At the r²SCAN level, ZrSi2C3 [Imm2] shows an E_form of -0.18 eV/atom. At the r²SCAN level, ScBa2TaO6 [Amm2] shows an E_form of -3.44 eV/atom. According to HSE, Al4Se3S2 [C2/m] has an E_form of -0.80 eV/atom. According to HSE, Y2NiZn [P4/mmm] (remark: doubtful: it includes the strain energy of another functional's geometry) has an E_form of -0.37 eV/atom. At the rMS-RPBEl level, Nb3CuN [Pm-3m] shows an E_form of -0.32 eV/atom. At the optB88-vdW level, La3TeS2 [P-3m1] (remark: doubtful: it includes the strain energy of another functional's geometry) shows an E_form of -2.20 eV/atom. According to MS2, β1-Cu3Al [Fm-3m] (remark: doubtful: it includes the strain energy of another functional's geometry) has an E_form of -0.19 eV/atom. Experimentally, Cu3Al (phase not stated) has a formation enthalpy of -16.8 kcal/mol (298 K). According to GGA-PBEsol, Cd5MgS4TeSe [Pm] has an E_form of -0.68 eV/atom. According to r2SCAN+rVV10+SOC, Au2PSe4 [I-42m] has an E_form of 0.05 eV/atom. According to GGA-PBEsol, ScInW2N6 [Pm] has an E_form of -0.55 eV/atom. According to GGA-PBEsol, Y2LiSi2 [P4/mbm] has an E_form of -0.71 eV/atom. At the SG4 level, Ba3Mg3AsP2H3 [R3] (remark: doubtful: it includes the strain energy of another functional's geometry) shows an E_form of -0.78 eV/atom. At the r2SCAN-L level, gamma-magnesium silver antimonide shows an E_form of -0.20 eV/atom. According to HSE, Co3CuAl2 [P4mm] (remark: doubtful: it relaxed to a cell whose proportions differ from the given one's by over 8%) has an E_form of -0.31 eV/atom. At the GGA-PBEsol level, La2Ru2GeSi [P4mm] shows an E_form of -0.75 eV/atom. According to SCAN, Li2Mg2SbBi [P4mm] has an E_form of -0.48 eV/atom. At the r²SCAN level, InAg2Sb [R-3m] shows an E_form of 0.13 eV/atom. According to DFT-LDA, SrLuAgSe3 [Cmcm] has an E_form of -1.49 eV/atom. According to MS2, NbZr2TiN4 [Pmm2] has an E_form of -1.62 eV/atom. According to MACE-MPA-0 (machine-learned potential), Bi2In2SO5 [P1] has an E_form of -1.30 eV/atom. According to DFT-LDA, AlB2-type TiB2 [P6/mmm] has an E_form of -1.14 eV/atom. In experiments on it, the formation enthalpy is -70 kcal/mol (hexagonal). At the r²SCAN level, LuScS2BrCl [Pmm2] (remark: doubtful: it includes the strain energy of another functional's geometry) shows an E_form of -2.29 eV/atom. At the PET-MAD-S 1.6 (machine-learned potential) level, LaAlH6 [Fm-3m] shows an E_form of -0.11 eV/atom. At the GGA-PBEsol level, AuIn2AsTe2 [I-4m2] shows an E_form of -0.18 eV/atom. At the GGA-PBEsol level, TaNb2Si6 [C222] shows an E_form of -0.64 eV/atom. According to r2SCAN+D4, bismuth selenoiodide [P6_3mc] has an E_form of -0.61 eV/atom. Experiment gives BiSeI (Pnma) a formation enthalpy of -0.393 eV/atom (vapour pressure measurement). At the SCAN level, tungsten diselenide [P4_2/mnm] (remark: doubtful: it includes the strain energy of another functional's geometry) shows an E_form of 0.00 eV/atom. Experimentally, WSe2 (P63/mmc) has a formation enthalpy of -190 kJ/mol (at 298 K). According to SCAN, Ga2AlN2As [P3m1] (remark: doubtful: it includes the strain energy of another functional's geometry) has an E_form of -0.44 eV/atom. At the DFT-LDA level, zinc orthostannate [I-42m] (remark: doubtful: it includes the strain energy of another functional's geometry) shows an E_form of -1.61 eV/atom. According to MACE-MPA-0 (machine-learned potential), YTiN [P4/nmm] has an E_form of -1.11 eV/atom. According to SCAN, Li3TaSSe3 [R3m] (remark: doubtful: it includes the strain energy of another functional's geometry) has an E_form of -1.20 eV/atom. According to GGA-PBEsol, Ta2CN [P3m1] has an E_form of -0.40 eV/atom.